Computed values

Compound & Space group & System & Functional & Mean atomic volume [Å³/atom] & experimental value \\
\hline
antiperovskite SnCa₃O & Pm-3m & +0.75% (110) biaxial strain & DFT-r2SCAN & 22.6 & unstrained SnCa3O (Pm-3m): volume 22.59 Å³/atom (diffraction) \\
AlCuPt₂ & Pmmm & - & DFT-r2SCAN & 13.8 & - \\